formula & system & method & calculated band gap [eV] & experimental value \\
\hline
wurtzstannite CdCu$_2$GeS$_4$ & uniaxial strain ε = +0.8% along [001] & r2SCAN & 0.8 & unstrained CdCu2GeS4 (orthorhombic wurtzite-like, Pmn21): band gap = 2.05 eV (quoted from earlier experiment) \\